* AlCdInO4 in R3m: r²SCAN density 6.176 g/cm^3, ⟨dNN⟩ 1.993 Å, length of lattice vector a 3.317 Å, lattice constant c 26.94 Å, average distance from the Al site to its 5 nearest neighbors 1.894 Å
* stannous fluoride (SnF2) in Fm-3m: GGA-PBEsol mean electronic dielectric constant ε∞ 3.872, static refractive index n(0) averaged over directions 1.968, linear birefringence (e-ray index minus o-ray index) 0.000
* 2H-cuprous aluminate in P6_3/mmc, +2.4% equibiaxial strain in (0001): GGA-PBEsol frequency of the lowest Γ-point optical mode (negative values denote imaginary frequencies) 70.47 cm^-1, mean electronic dielectric constant ε∞ 5.499; vs measured: unstrained CuAlO2 (R-3m): electronic permittivity = 5.1 (single crystal, in the basal plane, fit to refractive-index dispersion from interference fringes)
* HfNi12Ga3 in P4/mmm, (001) plane strained biaxially by +2%, remaining dimensions unchanged: GGA-PBE maximum local spin moment 0.002 μ_B
* Zn2SnGeO6 in R3, (0001) plane strained biaxially by +1.5%, remaining dimensions unchanged: r²SCAN (remark: doubtful) harmonic average of the effective mass of holes over crystal directions 3.581 m0
* ScNbO4 in Cmmm, +2.4% biaxial strain in the (010) plane: r²SCAN harmonic average of the effective mass of holes over crystal directions 2.075 m0
* Na2O in Pnma, +3% uniaxial strain along [100], other dimensions held: PET-OMAD-S (machine-learned potential) energy difference ΔE with respect to the unstrained lattice 3.286 meV atom⁻¹, uniaxial stress (tension positive) 2.609 GPa
* CuSiSb2 in P4/mmm: PW91+SOC computed Eg 0.0 eV
* ordered Mg0.25Zn0.75O in P3m1: GGA-PBE harmonic average of the effective mass of holes over crystal directions 0.794 m0
* ordered NaI0.75Cl0.25 in Pm-3m: GGA-PBE bulk modulus B0 16 GPa
* Hf3GeO8 in P-43m: r²SCAN density 9.568 g/cm^3, ⟨dNN⟩ 1.954 Å, length of lattice vector a 5.036 Å, average distance from the Ge site to its 4 nearest neighbors 1.782 Å
* Hf2Zr3Ti3Si8 in Pmm2: GGA-PBEsol electronic density of states near the Fermi level (within about 0.4 eV) 0.522 states/eV per atom